Simulation summary

Within HSEsol, Co$_{2}$Na$_{7}$O$_{6}$ (C2/c) is found to have a magnetic moment per atom of 0.07 Bohr magnetons per atom.
Within PBE+D3, MnPS3 (C2/m) (remark: D3 may have made this false; in its own antiferromagnetic order) is found to have a magnetic moment per atom of 0.00 Bohr magnetons per atom.
GdPt (Pnma) was studied in HSE06+D3, where its magnetic moment per atom equals 3.58 Bohr magnetons per atom. Experimentally, it has a saturation moment per atom of 3.35 μB (polycrystal, 4.2 K, spontaneous magnetization).
Within r2SCAN+D4, L12 Rh$_{3}$Hf is found to have a magnetic moment per atom of 0.00 Bohr magnetons per atom.
Within B3LYP, Magnéli phase V$_{5}$O$_{9}$ is found to have a magnetic moment per atom of 0.50 Bohr magnetons per atom.
Within BLYP, barium hexaferrite (P6$_{3}$/mmc) is found to have a magnetic moment per atom of 0.62 Bohr magnetons per atom. In experiments on BaFe12O19 (P63/mmc), the saturation moment per atom is 0.625 μB (M-type hexagonal ferrite (magnetoplumbite), 0 K).
Ce15B8N25 (R-3c) was studied in r2SCAN+D4, where its magnetic moment per atom equals 0.19 Bohr magnetons per atom.
chromium(II) orthosilicate (Fddd) was studied in HSE06+D3 (remark: D3 may have made this false; in its own antiferromagnetic order), where its magnetic moment per atom equals 0.00 Bohr magnetons per atom.
Within vdW-DF-cx, gillespite (FeBaSi$_{4}$O$_{10}$) (remark: in its own antiferromagnetic order) is found to have a magnetic moment per atom of 0.00 Bohr magnetons per atom.
Within optB86b-vdW, manganese bismuth telluride (R$\bar{3}$m) (remark: in its own antiferromagnetic order) is found to have a magnetic moment per atom of 0.00 Bohr magnetons per atom.
Eu1 Os4 Sb12 (Im-3, cubic) was studied in revPBE+D3, where its magnetic moment per atom equals 0.36 Bohr magnetons per atom. Experimentally, Eu1 Os4 Sb12 (Im-3) has a saturation moment per atom of 0.3529 μB (1.8 K, magnetisation).
beta-sodium ferrite was studied in BEEF-vdW (remark: in its own antiferromagnetic order), where its magnetic moment per atom equals 0.00 Bohr magnetons per atom. Measurements on NaFeO2 (R-3m) find a saturation moment per atom of 1.25 μB (in a saturating field, pulsed-field magnetization to 25 T).